First-principles data

compound & symmetry & system & measured & method & remark & computed band gap [eV] \\
\hline
CdIn2S4 & I4/m & - & CdIn2S4 (spinel, Fd-3m): band gap = 2.3 eV & HSE06 & - & 2.4 \\
Cd3In2GaSb3S3 & Cm, monoclinic & - & - & LC-ωPBE & - & 4.7 \\
MgAl2GeN4 & I-42m, tetragonal & under biaxial strain of +1.5% in the (100) plane & - & TPSS & - & 3.2 \\
ordered In0.5Ga0.5P0.25Sb0.75 & Cm, monoclinic & at 1.5 GPa & - & PBEsol & doubtful: the gap is so narrow that the bands may be crossed or inverted & 0.1 \\
ordered Sn0.5Ge0.5Se2 & Cmmm, orthorhombic & - & - & HSEsol & - & 0.0 \\
ordered Mg0.2Hg0.8S0.8Se0.2 & R3m, rhombohedral & - & - & HSE06 & - & 0.8 \\
tin(IV) bromide & P-43m, cubic & - & - & HSE06+D3 & - & 3.6 \\
ordered PbS0.5Se0.5 & R-3m, rhombohedral & - & PbS0.5Se0.5 (alloy, Fm-3m): band gap = 0.33 eV (300 K) & r2SCAN & - & 0.7 \\
ordered Zn0.25Hg0.75Te & Amm2, orthorhombic & - & - & HISS & - & 0.8 \\
face-centered cubic gold & - & +3% [001] uniaxial strain & unstrained Au (Fm-3m): band gap = 0 eV (a metal, no gap) & HISS & - & 0.0 \\
TeSe2 & R-3m, rhombohedral & under biaxial strain of +1% in the (0001) plane & - & revM06 & doubtful & 1.3 \\
Mg3ZnSn2O8 & P-3m1 & - & - & DSH & - & 4.8 \\
ordered W0.5Mo0.5Pt2 & P4/mmm, tetragonal & uniaxial [001] strain of +2.4%, laterally clamped & - & LDA & - & 0.0 \\
ordered ZnSe0.25Te0.75 & Amm2, orthorhombic & - & - & M06-HF & - & 6.9 \\
Al2BP2As & P3m1 & -1.5% biaxial strain in the (10-10) plane, other dimensions held & - & HSE06 & - & 1.7 \\
Ga2NP & R3m, rhombohedral & uniaxial [1-100] strain of +2%, laterally clamped & - & WC & - & 0.0 \\
Sc3Ir2Cu intermetallic & P4/mmm, tetragonal & - & - & r2SCAN & - & 0.0 \\
ordered Sn0.125Ge0.875 & I-42m, tetragonal & - & Sn0.125Ge0.875 (alloy, Fd-3m): band gap = 0.49 eV (film, 4 K, photoluminescence peak) & BEEF-vdW & - & 0.0 \\
Zr3TiO & Pm-3m & - & - & HSE06 & - & 0.0 \\
Ba2ZrSnO6 (barium zirconium tin oxide) & I4/m, tetragonal & - & BaZr0.5Sn0.5O3 (alloy, Pm-3m): band gap = 4.2 eV (UV-vis diffuse reflectance at room temperature) & HSE06 & - & 5.9 \\
TaRu3Ge2 (tantalum ruthenium germanide) & P4/mmm, tetragonal & +0.8% [001] uniaxial strain & - & r2SCAN & - & 0.0 \\
InGaSe2I2 & Cm & +1.5% biaxial strain in the (010) plane & - & HISS & - & 2.5 \\
Cd3SnS4 (cadmium tin sulfide) & P4/mmm, tetragonal & - & - & HISS & - & 0.0 \\
WPd4 intermetallic & I4/m, tetragonal & cell parameters taken from WNi4 & - & PBEsol & - & 0.0 \\
L12 Pt3Ni & Pm-3m, cubic & under +6.75% shear between [110] and [001] & - & HSE06 & - & 0.0 \\
AgBi3S6 & P-1 & - & - & PBEsol & - & 0.0 \\
calcium zinc oxysulfide & P6_3mc, hexagonal & +1.5% [11-20] uniaxial strain & CaZnOS (P63mc): optical gap = 4.5 eV (the peak of the host exciton's band, not its onset, at 10 K, by luminescence excitation spectroscopy, on a powder) & r2SCAN+D3(BJ) & - & 3.4 \\
KLi2As (potassium lithium arsenide) & R-3m, rhombohedral & cell parameters taken from KLi2P & - & r2SCAN0 & - & 1.9 \\
tin monoxide & P2_13, cubic & - & SnO (P4/nmm): band gap = 0.7 eV (indirect, optical absorption) & HSE06 & - & 2.9 \\
ordered Mg0.6Zn0.4Te & I-4m2, tetragonal & +1.5% [001] uniaxial strain & - & PBEsol & - & 1.6 \\
GaAl2As3 (gallium aluminum arsenide) & C222_1, orthorhombic & - & - & HSE06 & - & 2.1 \\
BeCdSe2 (beryllium cadmium selenide) & P-4m2, tetragonal & - & - & HSE06 & - & 2.5 \\